GGA-PBEsol run on CoNi3Cu2 in P4mm finished: net magnetization = 0.49 μ_B/atom
GGA-PBEsol run on SrCuFeCoF8 in #35 finished: net magnetization = 0.67 μ_B/atom
OFR2 run on VTaO4 in P21/c finished: net magnetization = 0.33 μ_B/atom
EV93 run on MnPt4Ni5 in #83, (101) slab, 9.2 Å thick finished: net magnetization = 0.90 μ_B/atom
GGA-PBEsol run on Co3PtPd in #160, (11-20) slab, 7.9 Å thick finished: net magnetization = 1.25 μ_B/atom
r²SCAN run on Cr3Al4 in #139, (100) slab, 4.5 Å thick (remark: doubtful) finished: net magnetization = 0.95 μ_B/atom
GGA-PBEsol run on Hf2MnRh in #123, (110) slab, 11.2 Å thick finished: net magnetization = 0.21 μ_B/atom
DFT-LDA run on RhCo2 in #129 finished: net magnetization = 1.05 μ_B/atom
optB86b-vdW run on Fe5Co6Ga in #71, (001) slab, 17.9 Å thick finished: net magnetization = 1.88 μ_B/atom
HISS run on sigma-Ni2P2O7 in P21/c, (010) surface, 4.9 Å film (remark: not the ground state) finished: net magnetization = 0.36 μ_B/atom
GGA-PBEsol run on CuAuO2 in #194, (10-10) slab, 7.7 Å thick finished: net magnetization = 0.00 μ_B/atom
HSE run on WVO4 in #60, (010) slab, 5.5 Å thick (remark: not the ground state) finished: net magnetization = 0.50 μ_B/atom
GGA-PBEsol run on Ta5Mn4Fe in #123, (110) slab, 6.4 Å thick finished: net magnetization = 0.29 μ_B/atom
HSE run on CrPt in #123 (remark: not the ground state) finished: net magnetization = 1.59 μ_B/atom
DFT-LDA run on FePd3Cu in #63, (100) slab, 5.8 Å thick finished: net magnetization = 0.85 μ_B/atom
BEEF-vdW run on CoFePdNi in #10 finished: net magnetization = 1.38 μ_B/atom [expt.: Fe0.25Co0.25Ni0.25Pd0.25 (alloy, Fm-3m): saturation moment per atom = 1.478 μB (magnetization isotherm at 50 K)]